Computed values

Crystal, Space group, Case, Theory, Volume [Å³/atom], lab value
zinc silicon nitride (ZnSiN2), #156, (0001) plane strained biaxially by +3.6%, DFT (LDA), 10.7, -
GeSi5, #8, (001) plane strained biaxially by -1.2%, PET-OMAD-S (machine-learned potential), 21.6, -
Sn3Ge5, #156, (0001) plane strained biaxially by +0.5%, DFT-PBE, 28.9, -
4H-Ge, P63/mmc, -, DFT-PBEsol, 22.8, "Ge (Fd-3m): volume = 22.64 Å³/atom (298 K, diffraction)"
cubic lead scandium niobate, -, -, DFT-PBE, 13.8, -
TaNbC, P3m1, -, DFT (LDA), 13.5, -
ZrTiO4, P-4m2, -, DFT-PBEsol, 10.4, -
Li8VO6, #148, external pressure of 9 GPa, MACE-MPA-0 (machine-learned potential), 8.0, -
MgHfZr2, #25, external pressure of 8 GPa, DFT-PBEsol, 20.1, -
Gd3Pd2Ni11B2, Cmmm, -, PBE+U, 13.6, -
RbCoMnF6, #12, -, PBE+U, 16.1, -
sodium chloride (NaCl), -, -, DFT-r2SCAN, 21.8, "volume = 22.43 Å³/atom (298 K, diffraction)"
GaAlP2, R3m, -, DFT-PBEsol, 20.6, -
RuIrCo2, #12, under uniaxial strain of +1.6% in the [010] direction, PET-OMat-S (machine-learned potential), 12.7, -
indium antimonide (InSb), -, under uniaxial strain of +1.6% in the [111] direction, RPBE, 38.2, unstrained InSb (F-43m): volume = 33.85 Å³/atom (diffraction)
InGaAl2As2Sb2, #6, (001) plane strained biaxially by +2.4%, SevenNet-l3i5 (machine-learned potential), 29.2, -